DFT results

BrOSb (P21/m); r²SCAN+D4; net magnetization 0.0 μB per atom
intermetallic ScNi4In (F-43m); r²SCAN+rVV10; maximum phonon frequency ω_max at the Gamma point (no NAC) 349 1/cm; lowest optic-mode frequency ω_opt,min 115 1/cm; frequency ω for in-phase motion of scandium and its periodic copies 212 1/cm
yttrium palladium phosphide (YPdP) (P63/mmc); r²SCAN; density 6.66 g/cm^3; E_hull (compound itself excluded from the hull) 7 meV per atom; cohesive energy of the solid 5.25 eV atom⁻¹; density of states at the Fermi level 0.33 per eV per atom
cesium platinum fluoride (Cs3PtF) (Pm-3m); r²SCAN+rVV10; atomic volume 35 Å³/atom
WOCl4 (P4); r²SCAN+D4; calculated band-gap energy 2.0 eV
intermetallic Fe2CoRh (Fm-3m); GGA-PBEsol; electrical resistivity due to phonon scattering at room temperature along the least resistive direction 3.92 micro-ohm cm; average transport spin polarization P (phonon scattering only) 94 %; magnitude of the mean phonon-limited current spin polarization 94 %; phonon-limited current spin polarization P, maximized over direction 94 %
AsCu3S4 (Pmn21); r²SCAN+rVV10; E_f -0.3 eV atom⁻¹ [lab value: formation enthalpy -172.2 kJ/mol (powder, 298 K, EMF)]
barium calcium uranium oxide (Ba2CaUO6) (P21/c); Boltzmann equation in r²SCAN; Wigner coherence term as a fraction of the total lattice thermal conductivity at room temperature (r2SCAN, Boltzmann transport) 24 %; directionally averaged lattice thermal conductivity κL at room temperature from the r2SCAN phonon BTE 1.53 W m⁻¹ K⁻¹
Ge2S3 (Cmcm); r²SCAN+rVV10 with independent particles and HSE06's gap, where absorption reaches 1 per μm (remark: by direct transitions alone, 0.21 eV above the indirect gap); photon energy at α = 1 × 10⁴ cm⁻¹ 2.56 eV
scandium iodide (ScI3) (P63/mmc); G0W0 with spin-orbit coupling; calculated band-gap energy 3.4 eV
GeLiNO (Pnma); r²SCAN; density 4.15 g/cm^3; E_hull (compound itself excluded from the hull) 35 meV per atom; cohesive energy of the solid 4.55 eV atom⁻¹
CaGeI4 (Pmma); r²SCAN; conduction-band density of states effective mass 1.26 mₑ; electron effective mass in the lightest direction 0.07 mₑ; CB to CB+1 separation ΔE at the CBM k-point 2.11 eV; hole DOS mass 0.55 mₑ; smallest principal effective mass of holes 0.31 mₑ; effective hole mass mh* along the direction of largest mass 1.24 mₑ